Simulation summary

| crystal | symmetry | system | theory | remark | volume per atom [Å³ per atom] | expt. |
|---|---|---|---|---|---|---|
| C₆H₁₅N₃O₇ | P2₁, No. 4 | pressurized to 2 GPa | BEEF-vdW | - | 8.4 | C6H15N3O7 (P21) at ambient pressure: volume 8.63 Å³/atom (98 K, diffraction) |
| Hg₅Al₂ | I4/mmm, No. 139 | pressurized to 2.5 GPa | DFT (r2SCAN) | - | 21.0 | - |
| Mg3MoN3 | Cmcm | -0.8% biaxial strain in the (001) plane | DFT-PBEsol | - | 11.4 | - |
| CaIrGaSn | Cmc21 | at 2 GPa | DFT-PBEsol | - | 19.7 | - |
| Ni₃Au | P6₃/mmc, No. 194 | - | DFT-PBEsol | - | 12.1 | - |
| YZrTiNi₉ | R3m, No. 160 | -1% (0001) biaxial strain | DFT-PBEsol | - | 12.7 | - |
| Ru4PtNi | Pm | Amm2 order | DFT-PBEsol | - | 13.2 | - |
| perfluoropentacene | C2/m, No. 12 | - | PET-OMAD-S+D3(BJ) (machine-learned potential) | - | 12.8 | volume 12.50 Å³/atom (diffraction) |
| Nb₃SnO₈ | P2, No. 3 | - | DFT (r2SCAN) | - | 12.8 | - |
| Pd₆AuCu₂Sn₃ | Pmmm, No. 47 | -0.75% (010) biaxial strain | BEEF-vdW | - | 16.7 | - |
| 1T-palladium diselenide | - | - | LAK | doubtful: it relaxed to a cell whose proportions differ from the given one's by over 8% | 23.3 | PdSe2 (Pbca): volume 21.20 Å³/atom (diffraction) |
| PbZn₂O₃ | Immm, No. 71 | - | hybrid DFT (HSE06) | - | 12.6 | - |